Comparing methods with experiment: volume

K3SbO3 (P213). Measurements give 20.81 Å³/atom (293 K, diffraction). Calculations give 20.2 Å³/atom with r2SCAN+rVV10 and 20.87 Å³/atom with DFT (r2SCAN).

Yb3H8 (P-31m). Measurements give 9.50 Å³/atom (diffraction). Calculations give 9.35 Å³/atom with DFT (r2SCAN).

MgH2P2O6·4H2O (P-1). Experiment gives 9.35 Å³/atom (223 K, diffraction). Calculations give 9.04 Å³/atom with r2SCAN+rVV10.

Y3TaO7 (C2221). In the lab it is 13.17 Å³/atom (diffraction). Calculations give 13.3 Å³/atom with DFT (r2SCAN), 12.94 Å³/atom with HSEsol, 13.1 Å³/atom with DFT (PBEsol), 13.53 Å³/atom with DFT (PBE), 13.71 Å³/atom with SevenNet-0 (machine-learned potential), 13.26 Å³/atom with hybrid DFT (HSE06), 12.76 Å³/atom with DFT (LDA) and 13.22 Å³/atom with r2SCANh.

C2H6TeSBr4 (P-1). Experiment gives 18.30 Å³/atom (120 K, diffraction). Calculations give 18.31 Å³/atom with r2SCAN+rVV10.

2H delafossite CuCrO2. In the lab it is 10.92 Å³/atom (diffraction). Calculations give 10.76 Å³/atom with DFT (PBEsol), 10.82 Å³/atom with DFT (r2SCAN), 11.23 Å³/atom with rigid-ion Morse (force field), 10.82 Å³/atom with r2SCAN+U+rVV10, 10.93 Å³/atom with r2SCAN+U and 11.51 Å³/atom with MACE-MPA-0 (machine-learned potential).

C6ON2S4F (Cmc21). In the lab it is 14.19 Å³/atom (293 K, diffraction). Calculations give 13.67 Å³/atom with r2SCAN+rVV10.

FeS (P4/nmm). In the lab it is 16.98 Å³/atom (diffraction). Calculations give 15.72 Å³/atom with r2SCAN+D3(BJ), 15.13 Å³/atom with DFT (LDA), 15.84 Å³/atom with rev-vdW-DF2, 14.72 Å³/atom with HSE06+D3(BJ), 15.46 Å³/atom with vdW-DF-cx, 15.77 Å³/atom with r2SCAN+rVV10, 15.98 Å³/atom with DFT (PBEsol) and 15.46 Å³/atom with PBE+D3(BJ).